When orthorhombic ordered Hf₀.₂₅Zr₀.₇₅O₂ [Amm2, no. 38] (at a pressure of 15 GPa) is calculated with PBE, the volume is 10.6 Å³ per atom.

When KZnF3 (Pm-3m) is measured, the volume is 13.29 Å³/atom (diffraction). We ran PET-OMat-S (machine-learned potential) on cubic perovskite potassium zinc fluoride [Pm-3m, no. 221] and found that its volume is 14.1 Å³ per atom.

When Hf3TiO8 [Pm-3m] is calculated with PBEsol, the volume is 10.3 Å³ per atom.

When trigonal MoW₄CAs₄ [P3m1, no. 156] (-1.5% biaxial strain parallel to (11-20)) is calculated with PBEsol, the volume is 14.4 Å³ per atom.

We ran PBEsol on tetragonal CdSc₆B₂Sb [P4/mmm, no. 123] (+1.2% axial strain in the [001] direction) and found that its volume is 19.8 Å³ per atom.

We ran PBE on hexagonal Ni₂PtFe [P-6m2, no. 187] and found that its volume is 12.6 Å³ per atom.

As measured, Te (P3121) at ambient pressure has a volume of 34.00 Å³/atom (diffraction). We ran r2SCAN on cubic tellurium [Pm-3m, no. 221] (at a pressure of 1.5 GPa) and found that its volume is 31.5 Å³ per atom.

When zinc-blende tin carbide is calculated with LAK, the volume is 16.6 Å³ per atom.

When hexagonal MoZrN₂ [P-6m2, no. 187] is calculated with PBE, the volume is 11.0 Å³ per atom.

When monoclinic ordered Si₀.₅Ge₀.₅ [Cm, no. 8] is calculated with PET-OMAD-S (machine-learned potential), the volume is 21.2 Å³ per atom.

We ran EAM (force field) on orthorhombic Ni₃Pt₅ [Cmm2, no. 35] and found that its volume is 13.3 Å³ per atom.

Measurements on unstrained Cu2ZnSnS4 (I-4) find a volume of 20.02 Å³/atom (293 K, diffraction). We ran PBEsol on tetragonal CZTS [I-4, no. 82] (+1.6% biaxial strain parallel to (001)) and found that its volume is 19.7 Å³ per atom.

We ran SevenNet-l3i5 (machine-learned potential) on cubic Zn₂NaKF₆ [Fm-3m, no. 225] (+1.5% axial strain in the [001] direction) and found that its volume is 13.8 Å³ per atom.

In experiments on GeTe (Fm-3m), the volume is 27.16 Å³/atom (diffraction). When rhombohedral germanium telluride is calculated with PBEsol, the volume is 27.4 Å³ per atom.

When ScGa2Al2N5 [R3m] is calculated with PBEsol, the volume is 11.6 Å³ per atom.

When tetragonal NiNa₂Cl₄ [I4₁/amd, no. 141] (+3% biaxial strain parallel to (001)) is calculated with PBEsol, the volume is 23.0 Å³ per atom.

As measured, V2O5 (Pmmn) has a volume of 12.91 Å³/atom (diffraction). We ran PBEsol on tetragonal vanadium pentoxide [I4/mmm, no. 139] and found that its volume is 15.2 Å³ per atom.

When Nb (Im-3m) at ambient pressure is measured, the volume is 18.07 Å³/atom (diffraction). We ran EAM (force field) on bcc niobium (at a pressure of 4 GPa) and found that its volume is 17.7 Å³ per atom.

When Sr2ZrPbO6 [Fm-3m] is calculated with MACE-MPA-0 (machine-learned potential), the volume is 15.2 Å³ per atom.

When ScBiAl2O6 [R3] (-1.6% uniaxial strain along [0001]) is calculated with PBE, the volume is 10.6 Å³ per atom.

We ran PBEsol on monoclinic ZnMg₅S₆ [C2/m, no. 12] (+1% axial strain in the [100] direction) and found that its volume is 17.2 Å³ per atom.

When orthorhombic Nb₃ZrHfCN₄ [Imm2, no. 44] (-1% biaxial strain parallel to (001)) is calculated with PBE, the volume is 11.3 Å³ per atom.

We ran PBE on tetragonal WHfO₅ [I4mm, no. 107] and found that its volume is 19.6 Å³ per atom.

We ran MACE-MPA-0 (machine-learned potential) on D03-ordered triiron aluminide (at a pressure of 12 GPa) and found that its volume is 11.3 Å³ per atom.